Calculated properties

Zr2Ag (I4/mmm, no. 139); DFT (PBEsol); lattice constant a 3.219 Å; lattice constant c 11.92 Å; density 7.809 g/cm³; mean distance to the nearest neighbour 2.988 Å [expt.: a = 3.253 Å (C11b)]
Ag2Cu3NiAl2 (R3m, no. 160), at 3 GPa; DFT (PBE); lattice constant a 4.242 Å; lattice constant c 20.87 Å; density 7.951 g/cm³; mean distance to the nearest neighbour 2.509 Å; mean distance from the Al site to its first shell of neighbours 2.681 Å
CoFe (C2/m), +3% uniaxial strain along [010]; DFT (PBE); lattice constant a 4.890 Å; lattice constant b 8.241 Å; lattice constant c 4.887 Å; density 8.255 g/cm³; mean distance to the nearest neighbour 2.437 Å; shortest distance from Co to its first shell of neighbours 2.425 Å [expt.: unstrained CoFe (wairauite, Pm-3m): density = 8.23 g/cm³ (calculated from X-ray cell)]
Ag5CuSn2 (Pmm2, no. 25), -1% biaxial strain in the (010) plane; DFT (PBE); lattice constant a 4.768 Å; lattice constant b 6.017 Å; lattice constant c 5.163 Å; density 9.421 g/cm³; mean distance to the nearest neighbour 2.921 Å; shortest distance from Cu to its first shell of neighbours 2.903 Å
CaOsO2Se (P4/mmm, no. 123), at 3 GPa; DFT (PBE); lattice constant a 3.880 Å; lattice constant c 5.440 Å; density 6.922 g/cm³; mean distance to the nearest neighbour 2.256 Å; shortest distance from Ca to its first shell of neighbours 2.743 Å; longest distance from Ca to its first shell of neighbours 2.743 Å
GaAlCO (P3m1, no. 156); DFT (PBEsol); lattice constant a 3.280 Å; lattice constant c 5.024 Å; density 4.423 g/cm³; mean distance to the nearest neighbour 1.940 Å; shortest distance from C to its first shell of neighbours 1.927 Å; longest distance from C to its first shell of neighbours 1.945 Å
TaFeAs (Pnma, no. 62); DFT (PBE); lattice constant a 6.292 Å; lattice constant b 3.754 Å; lattice constant c 7.110 Å
CoNi3Ge2Si2 (Pm, no. 6), +1.6% biaxial strain in the (010) plane; DFT (PBE); lattice constant a 5.452 Å; lattice constant b 3.203 Å; lattice constant c 5.917 Å; density 7.013 g/cm³; mean distance to the nearest neighbour 2.323 Å; shortest distance from Si to its first shell of neighbours 2.277 Å
K3MgMn2F9 (P4/mmm, no. 123); PBE+U; lattice constant a 4.201 Å; lattice constant c 12.57 Å
WTiSi2 (Pmc21, no. 26); DFT (PBEsol); lattice constant a 3.924 Å; lattice constant b 4.816 Å; lattice constant c 5.992 Å; density 8.442 g/cm³; mean distance to the nearest neighbour 2.484 Å; shortest distance from W to its first shell of neighbours 2.505 Å
AgCuMn2As2 (Pm), -1.5% uniaxial strain along [100]; DFT (PBE); lattice constant a 7.046 Å; lattice constant b 3.639 Å; lattice constant c 7.937 Å; density 7.468 g/cm³; mean distance to the nearest neighbour 2.498 Å; shortest distance from As to its first shell of neighbours 2.421 Å
MgCd2Zn3Se6 (P31m, no. 157); DFT-LDA; lattice constant a 7.021 Å; lattice constant c 6.728 Å; density 5.314 g/cm³; mean distance to the nearest neighbour 2.455 Å
Al2AsSb (P3m1); DFT (PBEsol); lattice constant a 4.176 Å; lattice constant c 6.889 Å; density 4.000 g/cm³; mean distance to the nearest neighbour 2.520 Å; shortest distance from Sb to its first shell of neighbours 2.613 Å; longest distance from Sb to its first shell of neighbours 2.668 Å
MgZn3O4 (I-42m, no. 121); DFT (PBEsol); lattice constant a 4.554 Å; lattice constant c 9.104 Å; density 5.004 g/cm³; mean distance to the nearest neighbour 1.969 Å; shortest distance from O to its first shell of neighbours 1.965 Å; longest distance from O to its first shell of neighbours 1.974 Å
Ti2SiGe (Pmmm); DFT (PBEsol); lattice constant a 3.631 Å; lattice constant b 3.771 Å; lattice constant c 4.346 Å; density 5.481 g/cm³; mean distance to the nearest neighbour 2.617 Å; shortest distance from Si to its first shell of neighbours 2.617 Å
KNaSe (Pnma, no. 62); DFT (PBEsol); lattice constant a 7.987 Å; lattice constant b 4.755 Å; lattice constant c 8.663 Å; density 2.848 g/cm³; mean distance to the nearest neighbour 3.038 Å [expt.: a = 8.063, b = 4.817, c = 8.651 Å (Guinier X-ray powder diffraction, on the paper's own axes)]
Mg5CdO6 (C2/m, no. 12), -0.75% biaxial strain in the (001) plane; DFT (PBEsol); lattice constant a 15.75 Å; lattice constant b 3.015 Å; lattice constant c 5.301 Å; density 4.610 g/cm³; mean distance to the nearest neighbour 2.102 Å; shortest distance from Cd to its first shell of neighbours 2.246 Å
Ni (Fm-3m, no. 225); DFT (PBEsol); lattice constant a 3.466 Å; density 9.366 g/cm³; mean distance to the nearest neighbour 2.451 Å [expt.: a = 3.52 Å (fcc, 298 K), density = 8906 kg/m³ (293 K)]
CsBiF6 (R-3), -1% biaxial strain in the (0001) plane; DFT (PBE); lattice constant a 8.165 Å; lattice constant c 8.501 Å; density 4.627 g/cm³; mean distance to the nearest neighbour 2.180 Å; shortest distance from F to its first shell of neighbours 2.040 Å; longest distance from F to its first shell of neighbours 2.040 Å [expt.: unstrained CsBiF6 (R-3): a = 7.93, c = 8.27 Å (powder)]
VZn3 (Pm-3m, no. 221); DFT (PBE); lattice constant a 3.829 Å; density 7.310 g/cm³; mean distance to the nearest neighbour 2.707 Å [expt.: a = 3.848 Å (diffraction)]
TmErCo2As2 (P63/mmc, no. 194); DFT (PBE); lattice constant a 4.008 Å; lattice constant c 15.37 Å
WMo3Se4Te4 (Imm2), +0.75% biaxial strain in the (010) plane; rVV10; lattice constant a 3.500 Å; lattice constant b 27.55 Å; lattice constant c 6.044 Å; density 7.395 g/cm³; mean distance to the nearest neighbour 2.640 Å; shortest distance from W to its first shell of neighbours 2.592 Å
Zn8Se7Te (R3m), -0.75% uniaxial strain along [0001]; DFT (PBEsol); lattice constant a 4.034 Å; lattice constant c 78.28 Å; density 5.434 g/cm³; mean distance to the nearest neighbour 2.442 Å; shortest distance from Se to its first shell of neighbours 2.419 Å; longest distance from Se to its first shell of neighbours 2.456 Å
Cd3HgSe2Te2 (Pmm2, no. 25); DFT-LDA; lattice constant a 4.424 Å; lattice constant b 4.428 Å; lattice constant c 12.38 Å; density 6.513 g/cm³; mean distance to the nearest neighbour 2.683 Å; shortest distance from Te to its first shell of neighbours 2.764 Å